First-principles data

ordered In0.5Ga0.5S (#187) by PBE+D3(BJ) → mean atomic volume 24 Å³/atom
NbVAsP (#44) by DFT-PBE → mean atomic volume 16 Å³/atom
intermetallic PtCu2 (#164) by WC → mean atomic volume 13 Å³/atom
intermetallic RbK5NiBi5 (#59) by DFT-PBE → mean atomic volume 42 Å³/atom
ordered Rb2Zn0.5Hg0.5Cl4 (#6) by SevenNet-l3i5 (machine-learned potential) → mean atomic volume 35 Å³/atom
Cd3SiO5 (#129) by MACE-MPA-0 (machine-learned potential) → mean atomic volume 13 Å³/atom
SnSi2 (P3m1), -3.6% biaxial strain in the (0001) plane by CHGNet 0.3.0 (machine-learned potential) (remark: doubtful: it relaxed to a cell whose proportions differ from the given one's by over 8%) → mean atomic volume 24 Å³/atom
GeSiN2O (Cm), -1.5% biaxial strain in the (001) plane by DFT (LDA) → mean atomic volume 12 Å³/atom
WSe3 (P21/c) by PET-OMAD-S (machine-learned potential) → mean atomic volume 22 Å³/atom
zinc-blende InP (F-43m) by PBE+D3(BJ) → mean atomic volume 26 Å³/atom; vs expt.: volume 25.41 Å³/atom (diffraction)
rock-salt LiCl (Fm-3m), +1% biaxial strain in the (111) plane by SevenNet-0 (machine-learned potential) → mean atomic volume 17 Å³/atom; vs expt.: unstrained LiCl (Fm-3m): volume 17.00 Å³/atom (diffraction)
diamond (C) by LCBOP (force field) → mean atomic volume 6 Å³/atom; vs expt.: volume 5.67 Å³/atom (diffraction)
strontium tin oxide (SrSnO3) (#63), under an applied pressure of 7.5 GPa by DFT-PBE → mean atomic volume 13 Å³/atom; vs expt.: SrSnO3 (Pnma) at ambient pressure: volume 13.07 Å³/atom (diffraction)
NbSiC2 (#186) by PET-OMat-S (machine-learned potential) → mean atomic volume 12 Å³/atom
gold chromium gallium oxide (AuCr2GaO4) (#12), ε_biax = -2% in the (001) plane by SevenNet-0 (machine-learned potential) (remark: not the ground state) → mean atomic volume 12 Å³/atom
ruthenium platinum nickel silicide (RuPtNi6Si8) (#6) by DFT-PBEsol → mean atomic volume 12 Å³/atom
ordered Sc0.6In0.2Ga0.2N (#107) by DFT-PBE → mean atomic volume 12 Å³/atom
TaWMo (I4mm) by DFT-PBEsol → mean atomic volume 16 Å³/atom
intermetallic PdCo2 (#15) by EAM (force field) → mean atomic volume 13 Å³/atom
strontium ruthenium niobium oxide (Sr2RuNbO6) (#123), under an applied pressure of 1.5 GPa by DFT-PBEsol → mean atomic volume 12 Å³/atom
indium gallium nitride (InGa2N3) (#119), ε_biax = +2% in the (001) plane by GFN1-xTB (tight binding) → mean atomic volume 14 Å³/atom
TiS2 (P-3m1) by PBE+D2 → mean atomic volume 19 Å³/atom; vs expt.: volume 19.14 Å³/atom (diffraction)
CsCl-type RuAl, -1.6% uniaxial strain parallel to [001] by DFT-PBEsol → mean atomic volume 13 Å³/atom; vs expt.: unstrained RuAl (Pm-3m): volume 13.39 Å³/atom (diffraction)
14H-SiC (P3m1), +1.6% uniaxial strain along [1-100] by DFT-PBEsol → mean atomic volume 10 Å³/atom; vs expt.: unstrained SiC (P3m1): volume 10.35 Å³/atom (diffraction)